{"compound": "KInS2", "space_group": "#166", "system": "ε_biax = +0.75% in the (0001) plane", "method": "TASK", "mean electron mass [m_e]": 0.52}
{"compound": "zinc blende InAs", "space_group": "#216", "experiment": "volume 27.79 Å³/atom (diffraction)", "method": "DFT-r2SCAN", "volume [Å³/atom]": 28.5}
{"compound": "PrNi2B2C", "space_group": "#139", "method": "DFT-PBEsol", "volume [Å³/atom]": 10.8}
{"compound": "Ga4Te3Se", "space_group": "P3m1", "system": "+3% uniaxial strain along [0001], other dimensions held", "method": "PBE+D3(BJ)", "hole mass (harmonic mean over directions) [m_e]": 0.206}
{"compound": "hexagonal FeGe", "system": "FM", "experiment": "FeGe (hexagonal, P6/mmm): ordered moment 1.67 μB (for Fe, 4.2 K)", "method": "revTPSS", "density of states within about 0.4 eV of the Fermi level [states/eV per atom]": 0.774, "spin polarisation near the Fermi level [%]": -35.21, "largest spin moment on one atom [μB]": 1.505}
{"compound": "Y2Ga3Al3N8", "space_group": "#6", "system": "at the lattice parameters of In2Ga3Al3N8", "method": "DFT-PBEsol", "mean distance to the nearest neighbour [Å]": 1.927, "mean distance from the Y site to its 4 nearest neighbours [Å]": 2.145}
{"compound": "Mg2SiO4", "space_group": "Fd-3m", "experiment": "volume 9.36 Å³/atom (diffraction)", "method": "WC", "volume [Å³/atom]": 9.5}
{"compound": "VSSe", "system": "isolated sheet, at the lattice parameters of MoSSe", "method": "DFT-PBEsol", "net moment [μB/atom]": 0.28}
{"compound": "Hf3Si3N8", "space_group": "#5", "system": "under 20 GPa", "method": "DFT-r2SCAN", "theoretical band gap [eV]": 2.09}
{"compound": "PtAg3", "space_group": "#221", "system": "ε_biax = +1.5% in the (001) plane", "method": "DFT-PBEsol", "remark": "without LO-TO splitting", "top optical phonon [cm-1]": 188}
{"compound": "MgLu2TiO6", "space_group": "#123", "method": "DFT-r2SCAN", "volume [Å³/atom]": 11.1}
{"compound": "chalcopyrite AgGaSe2", "space_group": "I-42d", "experiment": "volume 24.42 Å³/atom (diffraction)", "method": "DFT-PBE", "volume [Å³/atom]": 25.7}
{"compound": "molybdomenite (PbSeO3)", "system": "+1.6% equibiaxial strain in (001), other strain components zero", "method": "rVV10", "energy relative to the unstrained cell [meV/atom]": 3.324, "mean in-plane stress, positive in tension [GPa]": 1.892}
{"compound": "SnCSi2Te8", "space_group": "#156", "method": "DFT-PBEsol", "density of states within about 0.4 eV of the Fermi level [states/eV per atom]": 0.726}
{"compound": "CaPbZr2O6", "space_group": "Amm2", "system": "at 4 GPa", "method": "DFT-PBEsol", "remark": "doubtful", "mean electron mass [m_e]": 0.75}
{"compound": "anatase TiO2", "system": "ε_biax = +2% in the (001) plane", "experiment": "unstrained TiO2 (anatase, I41/amd): highest zone-centre phonon 639 cm⁻¹ (powder, Raman)", "method": "DFT-PBEsol", "remark": "without LO-TO splitting", "top optical phonon [cm-1]": 575}
{"compound": "tetragonal WO3", "space_group": "#129", "system": "uniaxial strain ∥ [110]: +2%", "method": "DFT-PBE", "lowest optical phonon at the zone centre (negative if imaginary) [cm⁻¹]": -297.9}
{"compound": "rhombohedral BiAlO3", "space_group": "#161", "method": "RPBE", "hole mass (harmonic mean over directions) [m_e]": 1.619}
{"compound": "TiNbRu2", "space_group": "#123", "method": "DFT-PBE", "density of states within about 0.2 eV of the Fermi level [states/eV per atom]": 0.797, "mean Fermi velocity [10⁵ m/s]": 3.377, "shear modulus (Hill average) [GPa]": 85.25, "Young's modulus (Hill average) [GPa]": 227.2, "elastic constant C11 [GPa]": 354.1, "elastic constant C12 [GPa]": 147.0}
{"compound": "NaCdP", "space_group": "#186", "method": "BLYP", "energy of formation [eV/atom]": -0.41}
{"compound": "CaZn2P2", "space_group": "#164", "system": "+2% equibiaxial strain in (0001), other strain components zero", "method": "DFT-PBEsol", "hole mass (harmonic mean over directions) [m_e]": 0.253, "energy relative to the unstrained cell [meV/atom]": 8.389, "mean in-plane stress, positive in tension [GPa]": 3.652}
{"compound": "Ta2NbWO8", "space_group": "P-1", "method": "DFT-PBEsol", "lattice constant a [Å]": 4.948, "lattice constant b [Å]": 5.632, "lattice constant c [Å]": 5.698, "density [g/cm³]": 9.215, "mean distance to the nearest neighbour [Å]": 2.000}
{"compound": "InGa3Se3S", "space_group": "#156", "system": "ε_biax = +1.6% in the (0001) plane", "method": "DFT (LDA)", "energy relative to the unstrained cell [meV/atom]": 3.982, "mean in-plane stress, positive in tension [GPa]": 1.631}
{"compound": "CdI2-type HfSe2", "experiment": "band gap 1.1 eV", "method": "B3PW91", "theoretical band gap [eV]": 1.41}
{"compound": "In4Ga4P5As3", "space_group": "#8", "system": "uniaxial strain ∥ [010]: -0.8%", "method": "PBE+D3(BJ)", "volume [Å³/atom]": 24.1}
{"compound": "CdAs2", "space_group": "#98", "system": "ε_biax = +1% in the (001) plane", "method": "DFT-PBEsol", "energy relative to the unstrained cell [meV/atom]": 0.872, "mean in-plane stress, positive in tension [GPa]": 0.614}
{"compound": "CrTe2", "space_group": "Pa-3", "method": "DFT-PBEsol", "density of states within about 0.4 eV of the Fermi level [states/eV per atom]": 0.594, "largest spin moment on one atom [μB]": 2.566}
{"compound": "Sn2PI", "space_group": "#26", "system": "ε_biax = -2.25% in the (100) plane", "method": "rev-vdW-DF2", "density of states at the Fermi level [states/eV per atom]": 0.220, "energy relative to the unstrained cell [meV/atom]": 3.221, "mean in-plane stress, positive in tension [GPa]": -0.760}
{"compound": "SrCaAl2O6", "space_group": "#123", "system": "uniaxial strain ∥ [001]: -1.5%", "method": "DFT (LDA)", "density of states within about 0.2 eV of the Fermi level [states/eV per atom]": 0.641}
{"compound": "HgZn4S5", "space_group": "#160", "method": "SevenNet-0 (machine-learned potential)", "energy of formation [eV/atom]": -0.65}
{"compound": "In2Ga3AlP6", "space_group": "Cm", "method": "DFT-PBE", "energy of formation [eV/atom]": -0.38}
{"compound": "Ag3Cu3Sn2", "space_group": "P-6m2", "system": "+2.4% uniaxial strain along [1-100]", "method": "DFT-r2SCAN", "lattice constant a [Å]": 5.938, "lattice constant c [Å]": 4.453, "density [g/cm³]": 9.324, "mean distance to the nearest neighbour [Å]": 2.780, "shortest distance from Sn to its first shell of neighbours [Å]": 2.819, "longest distance from Sn to its first shell of neighbours [Å]": 2.971}